Calculated properties

HSE06 gives Nb3 Ti4 in R3̄m, no. 166 a theoretical band-gap energy of 0.00 eV.

r2SCAN predicts that K2H2IBr3 in P3m1 has a theoretical band-gap energy of 4.62 eV.

LDA gives Ba1 S1 Se1 Sr1 in R3m, no. 160 a theoretical band-gap energy of 2.01 eV.

TPSSh gives Ge1 O3 Sr1 in Pm3̄m, no. 221 (pressure: 10 GPa) a theoretical band-gap energy of 2.10 eV. In experiments on Ge1 O3 Sr1 (cubic perovskite, Pm-3m) at ambient pressure, the band gap is 2.7 eV.